Ag₂Si₂Sr [#139] / GGA-PBEsol / formation enthalpy -0.36 eV per atom
AsCd [#194] / optB86b-vdW / mean density of states in a window of roughly ±0.2 eV centred on E_F 0.577 states/eV per atom / avg. Fermi velocity v_F 7.599 10⁵ m/s
NaPZn [#129], uniaxial strain ε = -1.5% along [001] / GGA-PBEsol / cell length a 4.019 Å / lattice parameter c 6.744 Å / ρ 3.638 g/cm^3 / average distance from each atom to its closest neighbor 2.617 Å / shortest P–X distance (X in the first shell) 2.472 Å / first-shell P bond distance (max.) 2.472 Å; vs experiment: unstrained NaPZn (P4/nmm): a = 4.066 Å
Hg₈PdV₃ [#123], in the unit cell of V₃PdZn₈ / optB88-vdW / magnetic moment 0.09 μ_B/atom
HfO₆Pb₂Zr [#99] / MACE-MPA-0 (machine-learned potential) / cell volume per atom 14.9 Å3/atom
AsK₄Li₂P [#38], +3% equibiaxial strain in (001) / PET-OMAD-S+D3(BJ) (machine-learned potential) / cell volume per atom 27.7 Å3/atom
Fe₂Mo₂NbSc [#44] / SevenNet-l3i5 (machine-learned potential) / frequency of the lowest Γ-point optical mode (negative values denote imaginary frequencies) 73.00 cm-1
Al₂B₂Cr [#44] / PET-OMat-S (machine-learned potential) / cell volume per atom 11.6 Å3/atom
CdHgSe₃Zn [#21] / r²SCAN (remark: doubtful: it includes the strain energy of another functional's geometry) / ΔE relative to the Imm2 configuration -0.307 meV/atom
Br₃Ge₂I₃Rb₂ [#8] / GGA-PBEsol / calculated minimum direct band gap 0.437 eV
MoO₁₂W₃ [#25], uniaxial strain ε = +1.5% along [010] / GGA-PBEsol / strain energy per atom 2.124 meV/atom / uniaxial tensile stress (negative in compression) 3.272 GPa
Ba₂HfO₆Zr [#123], in the unit cell of Sr₂HfZrO₆ / HSE03 / calculated E_g 4.68 eV